DFT results

We ran WC on AgYTe2 [#113] (remark: doubtful: it includes the strain energy of another functional's geometry) and found that its E_form is -0.90 eV/atom.

In experiments on unstrained FeC2N2S2 (C2/m), the ordered moment is 4.95 μB (for Fe, 10 K, neutron powder diffraction). We ran HISS on FeC2N2S2 [#12] (under uniaxial strain of +1.5% in the [100] direction) (remark: not the ground state) and found that its largest atomic spin magnetic moment is 3.505 μ_B.

We ran DFT-PBEsol on TaNbCo3Cu [R3m] (+3% biaxial strain in the (0001) plane, other dimensions held) and found that its wavenumber of the lowest-lying optical phonon at the Brillouin zone centre (negative if imaginary) is -88.71 cm⁻¹.

When BeZnS2 [Pmn21] is calculated with SevenNet-l3i5+D3(BJ) (machine-learned potential), the Hill-averaged shear modulus GH is 39.65 GPa, the Young's modulus (Voigt–Reuss–Hill average) is 103.0 GPa, the highest phonon frequency at q = 0 for the cell used in the calculation is 576.4 cm⁻¹, the ν_VRH is 0.298, the polycrystalline longitudinal sound velocity is 6.290 km/s and the polycrystalline shear wave velocity is 3.371 km/s.

We ran PET-OMAD-S (machine-learned potential) on Zr2HfBC [#15] and found that its polycrystalline shear wave velocity is 3.194 km/s and its Debye temperature from elastic constants is 419.1 K.

We ran DFT-PBEsol on Hf2Ge [#140] (under biaxial strain of -1% in the (001) plane) (remark: without LO-TO splitting) and found that its highest optical phonon frequency at Γ is 260 cm⁻¹.

As measured, unstrained AuTi (orthorhombic Pmma) has an ordered moment of 0.15 μB (for Ti, neutron diffraction). We ran DFT (LDA) on B19 AuTi [#51] (under biaxial strain of +0.5% in the (001) plane) and found that its electronic density of states near the Fermi level (within about 0.2 eV) is 1.226 states/eV per atom, its mean Fermi speed is 2.626 10⁵ m/s, its spin polarization near EF is 3.16 % and its largest atomic spin magnetic moment is 0.369 μ_B.

When InSc3N4 [#221] (at 6 GPa) is calculated with GW (G0W0@HSE06), the calculated minimum direct band gap is 1.626 eV.